DFT results

At the DFT (PBEsol) level, Bh CoPt in P-6m2 shows a mass density of 16.11 g/cm³, an average nearest-neighbor distance of 2.612 Å, a cell parameter a of 2.680 Å, a lattice parameter c of 4.209 Å and a Pt-site bond length averaged over the 12 nearest neighbours of 2.646 Å. As measured, CoPt (P4/mmm) has a density of 15.5 g/cm³ (permanent magnet grade).
At the PET-OMAD-S (machine-learned potential) level, CdI2-type PdTe2 (shear strain of +3.38% between the [1-100] and [0001] directions) shows an E_strained − E_unstrained of 2.545 meV per atom and a σ_shear of 0.992 GPa.
According to MACE-MPA-0 (machine-learned potential), monoclinic W2Mo2GeSi7 in Pm (remark: without LO-TO splitting) has a highest-frequency Γ mode without LO–TO splitting of 391 cm-1.
At the PBEsol+D3(BJ) level, In2Ga2Sb3P in R3m (-1% biaxial strain in the (0001) plane) (remark: doubtful: it includes the strain energy of another functional's geometry) shows an E_strained − E_unstrained of -9.024 meV per atom.
At the DFT-LDA level, Mg2CdO3 in C2/m shows a volume of 10.4 A^3/atom.
According to GFN1-xTB (tight binding), Mo3ReS8 in Pmm2 (-3% biaxial strain in the (010) plane) (remark: doubtful: it relaxed to a cell whose proportions differ from the given one's by over 8%) has a volume of 16.8 A^3/atom.
According to DFT (PBEsol), BaCo2As2 in I4/mmm (at 20 GPa) has a calculated electronic band gap of 0.00 eV.
According to GLLB-SC, trigonal GaAl2N3 in P3m1 (under biaxial strain of -2% in the (0001) plane) has a calculated electronic band gap of 4.50 eV. Experiment gives GaAl2N3 (alloy, P63mc) a band gap of 4.87 eV (film, optical transmittance and reflectance).
At the DFT (PBEsol) level, tetragonal Mn2CuAuIn8 in P422 shows a calculated electronic band gap of 0.00 eV.
According to DFT (PBEsol), CoRhAl in Pmmm has a density of electronic states g(E) within roughly 0.2 eV on either side of the Fermi level of 0.862 states/eV per atom, an average Fermi velocity of 3.863 10⁵ m/s, a DOS spin polarization near EF of -53.24 % and a maximum site-projected spin moment of 1.817 μB.
At the SCAN level, w-BN shows a volume of 5.9 A^3/atom. As measured, BN (F-43m) has a volume of 5.91 Å³/atom (diffraction).
According to DFT (PBE), orthorhombic BaSnTi2O6 in Amm2 (remark: doubtful: it includes the strain energy of another functional's geometry) has a ΔHf of -2.66 eV per atom.
According to PBE+rVV10L, BaCaZr2O6 in P4/mmm (remark: doubtful: it includes the strain energy of another functional's geometry) has a total-energy difference E − E_Amm2 of 16.68 meV per atom.
According to r2SCAN meta-GGA, rock-salt VC in Fm-3m (-1% biaxial strain in the (001) plane) has a lowest Γ-point phonon frequency excluding acoustic modes (imaginary reported as negative) of 520.3 cm-1.
According to DFT (PBE), Sr2LaNbO6 in Amm2 has a calculated electronic band gap of 2.26 eV.
According to DFT-LDA, cubic Sr2TiMnO6 in Fm-3m (under biaxial strain of -1.2% in the (001) plane) has a magnetization M of 0.30 Bohr magnetons per atom.
According to SCAN, HfTi2W3N6 in P3m1 has a volume of 10.1 A^3/atom.
At the DFT-LDA level, rhombohedral AlInN2 in R-3m (uniaxially strained by +2.25% along [0001], zero transverse strain) shows a lowest Γ-point phonon frequency excluding acoustic modes (imaginary reported as negative) of 173.8 cm-1 and a relative permittivity εr (electronic contribution, averaged over directions) of 7.346.
At the PET-OMat-S (machine-learned potential) level, trigonal AgPd in P3m1 (under biaxial strain of +2.4% in the (11-20) plane) shows an E_strained − E_unstrained of 10.77 meV per atom and a direction-averaged in-plane stress σip (positive for tension) of 4.319 GPa.
According to r2SCAN meta-GGA, orthorhombic TaWMo2Si8 in Pmmm (under biaxial strain of +1.5% in the (100) plane) has a volume of 13.9 A^3/atom.
According to PBE+D3(BJ), trigonal VMoS2Te2 in P3m1 has a volume of 20.4 A^3/atom.
At the DFT (PBE) level, trigonal CuGaO2 in P3m1 (remark: without LO-TO splitting) shows a highest-frequency Γ mode without LO–TO splitting of 540 cm-1. As measured, CuGaO2 (rhombohedral delafossite, R-3m) has a highest zone-centre phonon of 729 cm⁻¹ (Raman spectroscopy).
At the GFN1-xTB (tight binding) level, wurtzite BP in P63mc (-3% uniaxial strain along [11-20]) shows a volume of 11.7 A^3/atom. Experimentally, unstrained BP (F-43m) has a volume of 11.68 Å³/atom (diffraction).
According to r2SCAN meta-GGA, rhombohedral MgZnO2 in R-3m (uniaxially strained by -2.25% along [0001], zero transverse strain) has a lowest Γ-point phonon frequency excluding acoustic modes (imaginary reported as negative) of 182.7 cm-1 and a relative permittivity εr (electronic contribution, averaged over directions) of 3.679.